MACE-MPA-0 (machine-learned potential) run on Al2NP (R3m, No. 160) finished: volume = 15.2 Å³/atom
PBE run on Cr3B4 (Immm, No. 71), (001) in-plane biaxial strain of -1% finished: volume = 7.9 Å³/atom; vs measured: unstrained Cr3B4 (Immm): volume 8.20 Å³/atom (diffraction)